| formula | symmetry | case | experiment | method | remark | result |
|---|---|---|---|---|---|---|
| orthorhombic Na<sub>2</sub>S (sodium sulfide) | No. 62 | (001)-oriented surface, 12.5 Å film | - | HSE06@PBE | - | calculated minimum direct band gap 2.887 eV |
| trigonal InAlCO | No. 156 | - | - | DFT (PBEsol) | without LO-TO splitting | highest-frequency Γ mode without LO–TO splitting 690 cm⁻¹ |
| monoclinic Pt<sub>3</sub>Pd<sub>3</sub>SiGe<sub>2</sub> | No. 6 | - | - | PET-OMat-S (machine-learned potential) | - | formation energy per atom -0.54 eV/atom |
| hexagonal TaSe<sub>2</sub> (tantalum diselenide) | No. 194 | two-dimensional structure, 3 layers | - | PBE+D3(BJ) | - | nearest-neighbor distance averaged over all atoms 2.597 Å; separation of the outermost nuclei along the surface normal 16.09 Å; mean layer spacing 6.358 Å |
| rhombohedral Al<sub>4</sub>ZnPd(11-20) surface | No. 166 | 6.2 Å film | - | DFT (PBEsol) | - | E<sub>vac</sub> − E<sub>F</sub> 4.51 eV |
| half-Heusler NiScSb | No. 216 | neutral interstitial Sc (Sc<sub>i</sub>), 24-atom cell | - | DFT (r2SCAN) | doubtful: the moment doesn't fit the electron count, so bands are partly filled on this k-mesh | total spin magnetic moment of the cell 1.726 μB; largest atomic spin magnetic moment 0.516 μB |
| ZrHf<sub>3</sub>Se<sub>4</sub>Te<sub>4</sub> | - | two-dimensional structure | - | DFT (PBE) | - | nearest-neighbor distance averaged over all atoms 2.754 Å; separation of the outermost nuclei along the surface normal 3.365 Å; unit cell dimension a 7.727 Å; average distance d<sub>avg</sub> from Hf to the 6 nearest atoms 2.792 Å; average distance d<sub>avg</sub> from Zr to the 6 nearest atoms 2.811 Å |
| trigonal Al<sub>3</sub>PAs<sub>2</sub> | No. 156 | Ge at the P position (Ge<sub>P</sub>), 1 in 4 | - | PBEsol0 | doubtful | total spin magnetic moment of the cell 0.500 μB; largest atomic spin magnetic moment 0.114 μB |
| L10 PtNi | No. 123 | - | Ni0.5Pt0.5 (alloy, Fm-3m): ordered moment = 0.28 μB (for Ni, magnetic diffuse neutron scattering) | DFT (LDA) | - | electronic DOS in a window of about ±0.2 eV centered on the Fermi energy 1.633 states/eV per atom; ⟨v<sub>F</sub>⟩ 2.967 10⁵ m/s; spin polarization around the Fermi energy -52.65 %; largest atomic spin magnetic moment 0.728 μB |
| orthorhombic WRuO<sub>5</sub> | No. 51 | Nb at the W position (Nb<sub>W</sub>), 1 in 4 | - | DFT (r2SCAN) | - | unit cell dimension a 6.934 Å; b 3.738 Å; lattice parameter c 6.221 Å; average distance from the dopant site to its 5 nearest neighbors 1.938 Å; relative change in volume per atom 0.768 % |
| CaCrO4 | I41/amd | - | volume = 13.89 Å³/atom (diffraction) | PET-OMat-S (machine-learned potential) | - | volume 14.2 Å³/atom |
| monoclinic In<sub>3</sub>Ga<sub>2</sub>As<sub>5</sub> | No. 8 | neutral As vacancy defect (Vac<sub>As</sub>) (site 4 of 5), 40-atom cell | - | PBEsol+D3(BJ) | doubtful | total spin magnetic moment of the cell 0.001 μB; largest atomic spin magnetic moment 0.000 μB |